compound	space group	system	theory	remark	result	measured
GaSiS	R-3m	-	optB86b-vdW	-	ΔEf -0.43 eV atom⁻¹	-
IrPS	Pca2_1	-	r2SCAN+rVV10	-	magnetic moment per atom 0.00 μB per atom	-
MgAgSeI	Pca2_1	-	HSE	-	calculated band-gap energy 3.09 eV	-
Sn3GaPd2(102) slab	I-42d	-	r²SCAN	-	E_surf 0.71 J m-2	-
ZnSc5GaAl4O16	C2/m	-	HSE	-	calculated band-gap energy 4.80 eV	-
C14 Mg2Tm	-	H_i defect	r²SCAN	4f moments left out	interstitial hydrogen binding energy 0.57 eV; volume occupied by a single inserted H atom 1.5 Å³; change in total magnetization of the cell upon insertion of one H atom 0.00 μ_B	-
Pd17Se15(100) slab	Pm-3m	-	RPBE	-	DFT (RPBE) adsorption energy for C* 3.41 eV	-
HgZn2Ge3I12	P1	-	r²SCAN	-	magnetic moment per atom 0.00 μB per atom	-
wurtzite beryllium telluride(11-20) slab	-	sites: 1	RPA, on RPBE's structures	-	E_ads^RPA(CO) -0.40 eV	-
Ca4SnSe2S3	R-3m	-	r²SCAN	-	bulk elastic modulus 57 GPa	-
NaSbTe2	R-3m	-	r2SCAN+rVV10	-	mean atomic volume 31.1 A^3/atom	-
Na5SiO3N	P2_1/m	-	r²SCAN	-	shear modulus 30 GPa; Young's modulus (Y) 76 GPa	-
Be7Cu16CaGe8Te32	P-4	-	HSEsol	-	mass per unit volume 5.88 g/cm3; energy relative to competing phases 25 meV/atom	-
Pt3Ni	P-3m1	-	r²SCAN	-	magnetic moment per atom 0.00 μB per atom	-
Zn16PbSn7Si8P32	I-4	-	r2SCANh	-	calculated band-gap energy 1.72 eV	-
InNbO4	P2/c	-	r2SCAN+rVV10	-	mean atomic volume 12.0 A^3/atom	volume 11.96 Å³/atom (diffraction)
AlB2P3	Cc	-	r²SCAN	-	shear modulus 102 GPa; Young's modulus (Y) 243 GPa	-
TaCu6O8(100) slab	I422	-	r²SCAN	-	WF 5.14 eV	-
YBa2O3	P4/nmm	-	r2SCAN+rVV10	the magnetic order is undecided	magnetic moment per atom 0.14 μB per atom	-
RuTc3O(0001) slab	P-3m1	-	r²SCAN	-	WF 7.24 eV	-
Ga2Mg2Te2S3	P-3m1	Li_Mg defect	the study of a defect (r2SCAN+rVV10, against HSE06's band edges, with one trapped carrier's self-interaction removed)	-	E_form (mid-gap Fermi level, growth conditions favoring the defect) 0.88 eV	-
Sc2Zr3HgB8Bi(0001) slab	P3m1	-	r²SCAN	-	E_surf 0.25 J m-2	-
ScYLa2O6	P2_1/c	-	HSE	-	calculated direct gap Eg^dir 5.85 eV	-
Zn4Ir7Ge6	Im-3m	-	r²SCAN	-	shear modulus 75 GPa; Young's modulus (Y) 199 GPa	-